CdSnO3, (0001) film, about 15 Å thick (on the ordered crystal's own axes), with Zn for the outermost Cd by HSE06@PBE → calculated minimum direct band gap 3.219 eV
SrPd2BiP [I4mm] by MACE-MPA-0 (machine-learned potential) (remark: without LO-TO splitting) → ω_max(Γ) 216 cm-1
Al2SeS [P-6m2], P substituting for Se, 12.5% P by HSEsol (remark: doubtful) → net μ_spin per cell 1 μ_B
PbSe, (001) film, about 9 Å thick, with Mg for the outermost Pb by WC → ionisation energy 4.99 eV
Al6PAs5 [P3m1], neutral Al vacancy (site 6 of 6), supercell size: 48 atoms by PW91 → maximum site-projected spin moment 0.519 μ_B
Ga3Al3Sb2P4 [Cm] by PBE+D3(BJ) (remark: doubtful: it includes the strain energy of another functional's geometry) → formation energy -0.32 eV atom⁻¹
Sr2CrO4Cl [Pbcm], Te substituting for Cl, 1 in 4 by PBEsol+U → net μ_spin per cell 3 μ_B, maximum site-projected spin moment 0.992 μ_B
IrCoSi2(100) [P21], d_slab = 9.1 Å by revPBE → workfunction 4.54 eV
lutetium sesquisulfide (Lu2S3) [R-3c], (0001) facet, d_slab = 9.0 Å by PET-OMat-S (machine-learned potential) → specific surface energy 0.23 J m⁻²
zirconium titanate (ZrTiO4) [Pmn21] by HSE03 → calculated band gap 4.73 eV; vs lab value: ZrTiO4 (alloy, Pbcn): band gap = 3.65 eV (diffuse reflectance at room temperature)
PbCdTe2(100) [Pmn21], d_slab = 6.8 Å by DFT (PBE) → specific surface energy 0.36 J m⁻²
Sn3Ge5Si4 [P3m1], neutral Sn vacancy (next to 3 Ge and 1 Si), supercell size: 36 atoms by r2SCAN meta-GGA → calculated occupied-unoccupied gap 0.000 eV
MgPbO2 [P4mm], atomically thin sheet, thickness 1 layer by HSE06@PBE → calculated minimum direct band gap 3.135 eV
elemental rhodium (Rh) [Fm-3m], (001) facet, d_slab = 7.7 Å by PW91 → workfunction 5.15 eV; vs lab value: Rh (fcc, Fm-3m): work function = 4.8 eV (photoelectric)
Al2AsSb(11-20) [R3m], d_slab = 10.5 Å by DFT (PBEsol) → ionisation energy 5.00 eV
Ga5AlSb2As4 [P1] by MACE-MPA-0+D3(BJ) (machine-learned potential) → atomic volume 24.6 Å3/atom